1. cubic BaPbO3 (Pm-3m): DFT (PBE) isotropic shear modulus μ (Hill approximation) 63.45 GPa, E_Hill 154.9 GPa, elastic stiffness coefficient c11 196.2 GPa, elastic stiffness coefficient c12 40.43 GPa, elastic stiffness coefficient c44 55.30 GPa, VRH Poisson's ratio 0.221
2. InLiO (P4/mmm): MACE-MPA-0 (machine-learned potential) isotropic shear modulus μ (Hill approximation) 31.23 GPa, E_Hill 81.81 GPa, elastic stiffness coefficient c11 130.5 GPa, elastic stiffness coefficient c12 13.93 GPa, elastic stiffness coefficient c13 28.60 GPa, elastic stiffness coefficient c33 292.2 GPa
3. Sc3Y2N5 (I4/mmm): DFT (PBEsol) isotropic shear modulus μ (Hill approximation) 141.9 GPa, E_Hill 340.3 GPa, elastic stiffness coefficient c11 376.5 GPa, elastic stiffness coefficient c12 92.86 GPa, elastic stiffness coefficient c13 92.70 GPa, elastic stiffness coefficient c33 385.1 GPa
4. NaMgSb (P4/nmm): DFT (PBE) isotropic shear modulus μ (Hill approximation) 15.64 GPa, E_Hill 39.38 GPa, elastic stiffness coefficient c11 62.06 GPa, elastic stiffness coefficient c12 5.98 GPa, elastic stiffness coefficient c13 14.79 GPa
5. Hf2Ge2PI (P4mm), using the Hf2Si2PI cell parameters: PET-OMat-S (machine-learned potential) isotropic shear modulus μ (Hill approximation) 54.86 GPa, E_Hill 137.8 GPa, elastic stiffness coefficient c11 209.1 GPa, elastic stiffness coefficient c12 82.21 GPa, elastic stiffness coefficient c13 67.72 GPa, elastic stiffness coefficient c33 87.44 GPa
6. TaVW2 (Pmmm): PET-MAD-S 1.6 (machine-learned potential) isotropic shear modulus μ (Hill approximation) 81.47 GPa, E_Hill 214.9 GPa, VRH Poisson's ratio 0.319, v_L (polycrystal) 4.414 km s⁻¹, polycrystalline shear wave velocity 2.277 km s⁻¹, Debye temperature from elastic constants 302.2 K
7. SiMoN2 (R-3m): MACE-MPA-0 (machine-learned potential) isotropic shear modulus μ (Hill approximation) 118.9 GPa, E_Hill 315.8 GPa, elastic stiffness coefficient c11 542.4 GPa, elastic stiffness coefficient c12 221.2 GPa, elastic stiffness coefficient c13 163.8 GPa, elastic stiffness coefficient c33 564.0 GPa
8. Cd3Hg3SeTe5 (Cm): PET-OMat-S (machine-learned potential) isotropic shear modulus μ (Hill approximation) 13.18 GPa, E_Hill 35.09 GPa
9. wurtzite GaN (P63mc): DFT (PBE) isotropic shear modulus μ (Hill approximation) 104.5 GPa, E_Hill 260.3 GPa, elastic stiffness coefficient c11 323.6 GPa, elastic stiffness coefficient c12 111.6 GPa, elastic stiffness coefficient c13 78.09 GPa [experiment: shear modulus 120 GPa (isotropic average), Young's modulus 290 GPa, C11 390 GPa (wurtzite), C12 145 GPa (single crystal, 300 K), C13 106 GPa (wurtzite, single crystal, bulk)]
10. NiZrF6 (Fm-3m): PBE+U isotropic shear modulus μ (Hill approximation) 34.43 GPa, E_Hill 90.25 GPa, elastic stiffness coefficient c11 188.8 GPa, elastic stiffness coefficient c12 24.81 GPa, elastic stiffness coefficient c44 17.52 GPa, largest local spin magnetic moment μ_spin 1.820 Bohr magnetons
11. In4Te2SeS (Pm): MACE-MPA-0 (machine-learned potential) isotropic shear modulus μ (Hill approximation) 9.28 GPa, E_Hill 23.29 GPa, VRH Poisson's ratio 0.255, v_L (polycrystal) 2.271 km s⁻¹, polycrystalline shear wave velocity 1.303 km s⁻¹, Debye temperature from elastic constants 136.7 K
12. Sc4YN5 (Immm): DFT (PBEsol) isotropic shear modulus μ (Hill approximation) 152.5 GPa, E_Hill 365.1 GPa, VRH Poisson's ratio 0.197, v_L (polycrystal) 9.209 km s⁻¹, polycrystalline shear wave velocity 5.656 km s⁻¹, Debye temperature from elastic constants 816.3 K
13. W3Co3SnGeSi2 (Pm): PET-OMat-S (machine-learned potential) isotropic shear modulus μ (Hill approximation) 51.53 GPa, E_Hill 141.4 GPa, VRH Poisson's ratio 0.372, v_L (polycrystal) 4.803 km s⁻¹, polycrystalline shear wave velocity 2.169 km s⁻¹, Debye temperature from elastic constants 296.6 K
14. GaB2As3 (P3m1): DFT (r2SCAN) isotropic shear modulus μ (Hill approximation) 84.73 GPa, E_Hill 200.7 GPa, elastic stiffness coefficient c11 218.1 GPa, elastic stiffness coefficient c12 43.52 GPa, elastic stiffness coefficient c13 40.59 GPa
15. GaAl2As3 (Cc): PET-OMAD-S (machine-learned potential) isotropic shear modulus μ (Hill approximation) 36.52 GPa, E_Hill 92.50 GPa
16. YScGaN3 (P3m1): DFT (PBE) isotropic shear modulus μ (Hill approximation) 64.11 GPa, E_Hill 171.8 GPa, elastic stiffness coefficient c11 321.1 GPa, elastic stiffness coefficient c12 130.3 GPa, elastic stiffness coefficient c13 86.90 GPa
17. ZrPtSe4 (P2/m): SevenNet-0+D3(BJ) (machine-learned potential) isotropic shear modulus μ (Hill approximation) 14.44 GPa, E_Hill 40.12 GPa, VRH Poisson's ratio 0.390
18. CdMg2Bi2 (P-3m1): PET-OMat-S (machine-learned potential) isotropic shear modulus μ (Hill approximation) 5.15 GPa, E_Hill 14.77 GPa, elastic stiffness coefficient c11 44.17 GPa, elastic stiffness coefficient c12 41.82 GPa, elastic stiffness coefficient c13 28.57 GPa, elastic stiffness coefficient c33 54.06 GPa
19. MnCoSb2As2 (Pm): MACE-MPA-0 (machine-learned potential) isotropic shear modulus μ (Hill approximation) 51.40 GPa, E_Hill 121.9 GPa
20. cubic germanium(II) selenide: DFT (PBE) isotropic shear modulus μ (Hill approximation) 43.58 GPa, E_Hill 104.3 GPa, elastic stiffness coefficient c11 157.6 GPa, elastic stiffness coefficient c12 7.25 GPa, elastic stiffness coefficient c44 29.74 GPa, VRH Poisson's ratio 0.197
21. LiH (Fm-3m): DFT (PBEsol) isotropic shear modulus μ (Hill approximation) 44.80 GPa, E_Hill 95.77 GPa, elastic stiffness coefficient c11 90.32 GPa, elastic stiffness coefficient c12 10.36 GPa, elastic stiffness coefficient c44 48.34 GPa [experiment: shear modulus 35.6 GPa (polycrystal, 298 K, 7Li isotope, ultrasound), Young's modulus 79.3 GPa (polycrystal, 298 K, 7Li isotope, Voigt average of single-crystal constants, ultrasound), C11 67.5 GPa (NaCl type, single crystal, 298 K, 7Li isotope, ultrasonic), C12 14.9 GPa (298 K, adiabatic, 7Li isotope), C44 47.2 GPa (0 K, adiabatic, 7Li isotope)]
22. ZrNbSi2 (Pmc21): MACE-MPA-0 (machine-learned potential) isotropic shear modulus μ (Hill approximation) 97.75 GPa, E_Hill 245.8 GPa
23. Li2TiO3 (lithium metatitanate) (Immm): MACE-MPA-0 (machine-learned potential) isotropic shear modulus μ (Hill approximation) 85.37 GPa, E_Hill 208.4 GPa, VRH Poisson's ratio 0.221, v_L (polycrystal) 8.364 km s⁻¹, polycrystalline shear wave velocity 5.006 km s⁻¹, Debye temperature from elastic constants 795.3 K
24. VBO3 (R-3c), on the lattice of AlBO3: MACE-MPA-0 (machine-learned potential) isotropic shear modulus μ (Hill approximation) 90.98 GPa, E_Hill 250.7 GPa, elastic stiffness coefficient c11 539.7 GPa, elastic stiffness coefficient c12 324.5 GPa, elastic stiffness coefficient c13 277.0 GPa, elastic stiffness coefficient c33 353.7 GPa
25. In3PAs2 (P3m1): GFN1-xTB (tight binding) isotropic shear modulus μ (Hill approximation) 16.56 GPa, E_Hill 45.33 GPa, elastic stiffness coefficient c11 83.14 GPa, elastic stiffness coefficient c12 46.41 GPa, elastic stiffness coefficient c13 41.90 GPa, elastic stiffness coefficient c33 90.67 GPa
26. Zr2SbAs3S12 (Pm): PET-MAD-S 1.6 (machine-learned potential) isotropic shear modulus μ (Hill approximation) 6.47 GPa, E_Hill 17.05 GPa, VRH Poisson's ratio 0.318, v_L (polycrystal) 2.872 km s⁻¹, polycrystalline shear wave velocity 1.485 km s⁻¹, Debye temperature from elastic constants 161.6 K
27. TiCoNiAl (Pmmm): MACE-MPA-0 (machine-learned potential) (remark: doubtful: it relaxed to a cell whose proportions differ from the given one's by over 8%) isotropic shear modulus μ (Hill approximation) 52.34 GPa, E_Hill 142.3 GPa, VRH Poisson's ratio 0.359, v_L (polycrystal) 6.130 km s⁻¹, polycrystalline shear wave velocity 2.874 km s⁻¹, Debye temperature from elastic constants 413.9 K
28. InNbCGe (R3m): PET-MAD-S 1.6 (machine-learned potential) (remark: doubtful: it relaxed to a cell whose proportions differ from the given one's by over 8%) isotropic shear modulus μ (Hill approximation) 6.48 GPa, E_Hill 19.03 GPa, elastic stiffness coefficient c11 116.0 GPa, elastic stiffness coefficient c12 80.32 GPa, elastic stiffness coefficient c13 96.24 GPa, elastic stiffness coefficient c33 149.0 GPa
29. TiTaSe2Te2 (Pm): MACE-MPA-0 (machine-learned potential) isotropic shear modulus μ (Hill approximation) 14.05 GPa, E_Hill 33.96 GPa, VRH Poisson's ratio 0.209, v_L (polycrystal) 2.433 km s⁻¹, polycrystalline shear wave velocity 1.476 km s⁻¹, Debye temperature from elastic constants 160.8 K
30. TaNbTiN3 (P-62m): PET-OMat-S (machine-learned potential) isotropic shear modulus μ (Hill approximation) 156.4 GPa, E_Hill 392.1 GPa, highest Γ-point phonon frequency of the simulation cell 677.1 1/cm, ΔE relative to the P-6 configuration -5.563 meV/atom
31. KTi2CP (P4mm): MACE-MPA-0 (machine-learned potential) isotropic shear modulus μ (Hill approximation) 18.23 GPa, E_Hill 48.61 GPa, elastic stiffness coefficient c11 87.19 GPa, elastic stiffness coefficient c12 66.57 GPa, elastic stiffness coefficient c13 22.54 GPa, elastic stiffness coefficient c33 63.80 GPa
32. AlYO3 (P3m1): SevenNet-l3i5 (machine-learned potential) (remark: doubtful: the cell is unstable against strain in DFT) isotropic shear modulus μ (Hill approximation) 40.52 GPa, E_Hill 104.7 GPa, elastic stiffness coefficient c11 248.1 GPa, elastic stiffness coefficient c12 114.3 GPa, elastic stiffness coefficient c13 49.73 GPa, elastic stiffness coefficient c33 59.46 GPa